Calculated properties

## CuBr2 [C2/m]
r²SCAN+rVV10 and HSE06 results
static dielectric constant ε<sub>0</sub>: 7.1
measured: static permittivity 8.1 (single crystal, along c, 80 K, capacitance at 100 kHz)

## Ru2NbAl [Fm-3m], holes
HSE06 + spin-orbit coupling results
thermopower S with 1e+18 carriers/cm³ at room temperature: 370 μV/K
thermopower S with 1e+19 carriers/cm³ at room temperature: 257 μV/K
thermopower S with 1e+20 carriers/cm³ at room temperature: 107 μV/K
thermopower S with 1e+21 carriers/cm³ at room temperature: 37 μV/K

## S1 Ta2 [Pbcm], T/K = 300
r²SCAN results
phonon frequency at 50% of cumulative κ<sub>lat</sub> (grain size 100 nm): 72 cm⁻¹
phonon frequency at 90% of cumulative κ<sub>lat</sub> (grain size 100 nm): 176 cm⁻¹

## O7 P2 Si1 [P2<sub>1</sub>/c], T/K = 300
r²SCAN results
lattice thermal conductivity along the a axis: 28 W m⁻¹ K⁻¹
κ<sub>ph</sub> ∥ b: 17 W m⁻¹ K⁻¹
κ<sub>L</sub>,c: 22 W m⁻¹ K⁻¹

## AgGaTeSe [I212121]
HSE results
optical permittivity ε<sub>opt</sub>: 7.86
optical index n: 2.80
birefringence magnitude: 0.021
sub-gap reflectivity R: 0.225
clamped-ion polarisability: 18.1 Å³ per formula unit

## Sr6ZrO8 [Fm-3m], electrons
r²SCAN + spin-orbit coupling results
max. power factor/τ (T = 300 K): 13 ×10¹⁰ W/(m K² s)
max. power factor/τ (T = 600 K): 38 ×10¹⁰ W/(m K² s)
max. power factor/τ (T = 900 K): 68 ×10¹⁰ W/(m K² s)

## As1 P1 S3 [Ima2]
r²SCAN+rVV10 results
convex hull distance ΔE<sub>hull</sub>: 103 meV per atom
crystal binding energy relative to isolated atoms: 3.29 eV/atom
ρ<sub>calc</sub>: 2.47 g/cm3

## chalcostibite CuSbS2 [Pnma], electrons
HSE06 + spin-orbit coupling results
max. power factor/τ (T = 300 K): 30 ×10¹⁰ W/(m K² s)
max. power factor/τ (T = 600 K): 67 ×10¹⁰ W/(m K² s)
max. power factor/τ (T = 900 K): 93 ×10¹⁰ W/(m K² s)